When SnPt₂Ca (space group Cmcm, #63) is calculated with r²SCAN, the volume per atom is 20.4 Å³ per atom.

When YHf2Au7 (space group Pmmn) is calculated with r²SCAN, the volume per atom is 19.2 Å³ per atom.

We ran r2SCAN+D4 on SiSe₂ (space group P2₁/c, #14) and found that its volume per atom is 26.9 Å³ per atom. Measurements on SiSe2 (Ibam) find a volume of 28.25 Å³/atom (diffraction).

When alpha-Al₂O₃ is calculated with r²SCAN, the volume per atom is 8.5 Å³ per atom. When Al2O3 (R-3c) is measured, the volume is 8.50 Å³/atom (diffraction).

When Cs3SnPo3 (space group C2/m) is calculated with r2SCAN+rVV10, the volume per atom is 49.5 Å³ per atom.

When BaY4Pt5 (space group Pnma) is calculated with r²SCAN, the volume per atom is 23.4 Å³ per atom.

We ran r2SCAN+rVV10 on AlSr₃N₃ (space group C2/m, #12) and found that its volume per atom is 16.7 Å³ per atom.

When TiWN4H2 (space group Pm) is calculated with r2SCAN+rVV10, the volume per atom is 9.9 Å³ per atom.

When AgBS2 (space group I-42d) is calculated with r2SCAN+rVV10, the volume per atom is 15.9 Å³ per atom.

We ran r²SCAN on Hf5CN4 (space group I4/m) and found that its volume per atom is 11.8 Å³ per atom.

When ScOI (space group P21/c) is calculated with HSE, the volume per atom is 24.8 Å³ per atom.

When MoHg₁₀LiSe₄S₈ (space group P1, #1) is calculated with r2SCAN+rVV10, the volume per atom is 26.1 Å³ per atom.

When MgZrBi (space group P4/nmm) is calculated with r2SCAN+rVV10, the volume per atom is 24.1 Å³ per atom.

We ran r²SCAN on NbCuCs₂Te₄ (space group C2, #5) and found that its volume per atom is 40.8 Å³ per atom.

We ran r²SCAN on NaSbTeO₆ (space group P3̄1c, #163) and found that its volume per atom is 13.4 Å³ per atom.

When CsLiCa2Tc2O10 (space group P4/nmm) is calculated with r²SCAN, the volume per atom is 16.7 Å³ per atom.